{"formula": "Al5PtWTi", "sg": "Pmm2", "xc": "DFT-PBEsol", "remark": "without LO-TO splitting", "highest optical phonon frequency at Γ [cm⁻¹]": 387}
{"formula": "infinite-layer CuSrO2", "xc": "DFT (LDA)", "remark": "without LO-TO splitting", "highest optical phonon frequency at Γ [cm⁻¹]": 546, "expt.": "CuSrO2 (Cmcm): highest zone-centre phonon = 580 cm⁻¹ (single crystal, polarized far-infrared reflectivity fit)"}
{"formula": "Cr4Mg", "sg": "I4/m", "xc": "DFT-PBEsol", "remark": "without LO-TO splitting", "highest optical phonon frequency at Γ [cm⁻¹]": 388}
{"formula": "CuAgB2S4", "sg": "I-4", "xc": "DFT-HSE06", "remark": "without LO-TO splitting", "highest optical phonon frequency at Γ [cm⁻¹]": 678}
{"formula": "Zn3CdO4", "sg": "P-4m2", "case": "[001] axis strained by +1%, remaining dimensions unchanged", "xc": "DFT-PBEsol", "remark": "without LO-TO splitting", "highest optical phonon frequency at Γ [cm⁻¹]": 517}
{"formula": "TaMo6", "sg": "R-3m", "case": "+1% biaxial strain in the (0001) plane", "xc": "DFT-PBEsol", "remark": "without LO-TO splitting", "highest optical phonon frequency at Γ [cm⁻¹]": 235}
{"formula": "IrKS2", "sg": "R3m", "xc": "DFT-HSE06", "remark": "without LO-TO splitting", "highest optical phonon frequency at Γ [cm⁻¹]": 350}
{"formula": "Ni4ReSc", "sg": "F-43m", "xc": "DFT-HSE06", "remark": "without LO-TO splitting", "highest optical phonon frequency at Γ [cm⁻¹]": 387}
{"formula": "ZnMgBa6Se8", "sg": "R32", "xc": "HISS+SOC", "remark": "without LO-TO splitting", "highest optical phonon frequency at Γ [cm⁻¹]": 376}
{"formula": "Sc2GeS4", "sg": "R-3m", "xc": "MACE-MPA-0+D3(BJ) (machine-learned potential)", "remark": "without LO-TO splitting", "highest optical phonon frequency at Γ [cm⁻¹]": 346}
{"formula": "Be2SSe", "sg": "I-42d", "xc": "DFT-r2SCAN", "remark": "without LO-TO splitting", "highest optical phonon frequency at Γ [cm⁻¹]": 637}
{"formula": "In2MgSe2Te2", "sg": "P1", "xc": "DFT-PBEsol", "remark": "without LO-TO splitting", "highest optical phonon frequency at Γ [cm⁻¹]": 279}
{"formula": "AuRb2Cl", "sg": "Cmcm", "case": "+2.4% axial strain in the [010] direction", "xc": "DFT-HSE06", "remark": "without LO-TO splitting", "highest optical phonon frequency at Γ [cm⁻¹]": 131}
{"formula": "In2AuZr", "sg": "P4/mmm", "xc": "MACE-MPA-0 (machine-learned potential)", "remark": "without LO-TO splitting", "highest optical phonon frequency at Γ [cm⁻¹]": 180}
{"formula": "PtTiSi", "sg": "Pnma", "xc": "PET-OMAD-S (machine-learned potential)", "remark": "without LO-TO splitting", "highest optical phonon frequency at Γ [cm⁻¹]": 435}
{"formula": "Ir2HfTiY", "sg": "I-4m2", "xc": "DFT-PBEsol", "remark": "without LO-TO splitting", "highest optical phonon frequency at Γ [cm⁻¹]": 263}